Calculated properties

## rhombohedral Al2As2Ca (R-3m)
r²SCAN+D4 results
volume per atom: 23.1 Å^3/atom

## orthorhombic ordered Mg0.5Zn0.5O (Pmmn), (100) biaxial strain, ε = -1.5%
r2SCAN meta-GGA results
volume per atom: 9.3 Å^3/atom

## wurtzite CdS (P63mc), +1% uniaxial strain along [0001]
AM05 results
volume per atom: 25.2 Å^3/atom
experimental value: unstrained CdS (P63mc): volume = 25.12 Å³/atom (diffraction)

## tetragonal AuNiPt4 (P4/mmm)
EAM (force field) results
volume per atom: 14.6 Å^3/atom

## Hf2PtS5Se (P3m1), +2% uniaxial strain along [1-100]
HSE06+D3(BJ) results
volume per atom: 20.5 Å^3/atom

## trigonal AlGaN3Sc (P3m1), (0001) biaxial strain, ε = +0.75%
DFT (PBEsol) results
volume per atom: 9.8 Å^3/atom

## TaRu3Si2 (P4/mmm)
HSE06 hybrid DFT results
volume per atom: 13.3 Å^3/atom

## hcp Ti
HSE06 hybrid DFT results
volume per atom: 17.1 Å^3/atom
experimental value: volume = 17.66 Å³/atom (diffraction)

## orthorhombic BaGeIn2Mg (Imm2)
HSE12s results
volume per atom: 27.6 Å^3/atom

## tetragonal ordered PbS0.5Se0.5 (I41/amd)
r²SCAN-L results
volume per atom: 28.2 Å^3/atom

## tetragonal ordered Sc0.875In0.125N (P4/mmm)
HSE06 hybrid DFT results
volume per atom: 11.5 Å^3/atom

## tetragonal RhTa (P4/mmm)
DFT-LDA results
volume per atom: 15.0 Å^3/atom

## tetragonal Cl4Fr2Ge (I4/mmm)
r2SCAN meta-GGA results
volume per atom: 35.2 Å^3/atom

## tetragonal ordered Sc0.5Al0.5N (P4/mmm), P = 4 GPa
MACE-MPA-0+D3(BJ) (machine-learned potential) results
volume per atom: 9.8 Å^3/atom

## rhombohedral Al4C3
DFT (PBEsol) results
volume per atom: 11.5 Å^3/atom
experimental value: volume = 11.42 Å³/atom (diffraction)

## Na2Mg2AsBi (P4mm)
PET-OMat-S (machine-learned potential) results
volume per atom: 26.6 Å^3/atom